Simulation summary

rev-vdW-DF2 run on La4Cr4SeS (C2/m) (remark: not the ground state; doubtful) finished: density of states within about 0.2 eV of the Fermi energy = 0.874 states/eV per atom
DD-RSH-CAM run on hexagonal lithium peroxide, ε = -1.5% along [11-20], all other strain components zero finished: computed band gap = 6.97 eV [expt.: unstrained LiO (P63/mmc): optical gap 3.0 eV (powder, 295 K, UV/Vis diffuse reflectance)]
DFT (r2SCAN) run on ZrRuTe (F-43m) (remark: without LO-TO splitting) finished: top zone-centre optical mode = 211 cm⁻¹
DFT (r2SCAN) run on Ni2Ga2Sn (P-3m1), biaxially strained by -4.5% in the (0001) plane, cell otherwise fixed finished: density of states within about 0.2 eV of the Fermi energy = 0.224 states/eV per atom, strain energy per atom = 60.89 meV atom⁻¹, average in-plane normal stress (+ tensile, − compressive) = -16.29 GPa
DFT-PBEsol run on HfZrNbN2 (R3m) finished: ρ(300 K) = 23.2 μΩ-cm
hybrid DFT (HSE06) run on RhPt5 (Cmmm), biaxial ε_∥ = -1.5%, (010) plane finished: V/N = 14.7 Å3/atom
DFT-PBEsol run on In3Ga3AlAs7 (R3m) finished: ΔE_f = -0.25 eV atom⁻¹
RPA@r²SCAN run on CaPd2PAs (I4mm) finished: ΔE_f = -0.78 eV atom⁻¹
hybrid DFT (HSE06) run on stannite copper zinc germanium sulfide, biaxial ε_∥ = -0.5%, (001) plane (remark: without LO-TO splitting) finished: top zone-centre optical mode = 390 cm⁻¹
hybrid DFT (HSE06) run on InAl2P2As (P3m1), on the lattice of GaAl2P2As finished: computed minimum vertical band gap = 2.926 eV
DFT (r2SCAN) run on KAgGeCl6 (F-43m) (remark: doubtful) finished: hole effective mass (harmonic mean over directions) = 1.433 m₀
DFT (LDA) run on CsBaSbBr6 (P312) (remark: doubtful: it relaxed to a cell whose proportions differ from the given one's by over 8%) finished: V/N = 40.3 Å3/atom
DFT (r2SCAN) run on AuCu (I41/amd) finished: unit-cell edge length a = 3.799 Å, unit-cell parameter c = 8.116 Å, density ρ = 14.77 g/cm3, ⟨d_NN⟩ = 2.686 Å, shortest Au nearest-neighbor distance = 2.686 Å [expt.: AuCu (tetra-auricupride, P4/mmm): density 15.03 g/cm³]
DFT-PBEsol run on In4Bi (P-3m1) finished: V/N = 26.9 Å3/atom
DFT-PBEsol run on TaMoW3 (I4mm) (remark: doubtful) finished: ω_p ∥ c = 5.982 eV
DFT-PBEsol run on HfZr2Zn3 (P4/mmm) finished: VRH Poisson's ratio = 0.312, longitudinal wave speed c_L in a polycrystal = 4.681 km/s, polycrystalline transverse sound velocity = 2.447 km/s, elastic Debye temperature θ_D = 313.0 K
BEEF-vdW run on Ga4In2PSb5 (P3m1), biaxial ε_∥ = +2.4%, (11-20) plane finished: V/N = 32.3 Å3/atom
MACE-MPA-0 (machine-learned potential) run on ScInTe2 (P63/mmc) finished: c44 = 20.14 GPa, VRH Poisson's ratio = 0.223, longitudinal wave speed c_L in a polycrystal = 3.117 km/s, polycrystalline transverse sound velocity = 1.860 km/s, elastic Debye temperature θ_D = 194.8 K
DFT-PBEsol run on InAlS2 (C2/c) finished: min. optical phonon freq. at Γ (imag. as negative) = 25.07 cm⁻¹
DFT (r2SCAN) run on TiMoGe4 (C2/m) finished: ρ(300 K) = 17.2 μΩ-cm
SCAN+rVV10 run on Ti6InGe (P-6m2) finished: ΔE_f = -0.34 eV atom⁻¹
DFT (LDA) run on KTlS (P3m1) finished: V/N = 29.0 Å3/atom
DFT-PBEsol run on Ca2AgY (P4mm), on the lattice of Ca2MgY (remark: doubtful) finished: λ_ep = 0.308
DFT-PBEsol run on ZrSi2Ge (I4/mmm) finished: V/N = 16.3 Å3/atom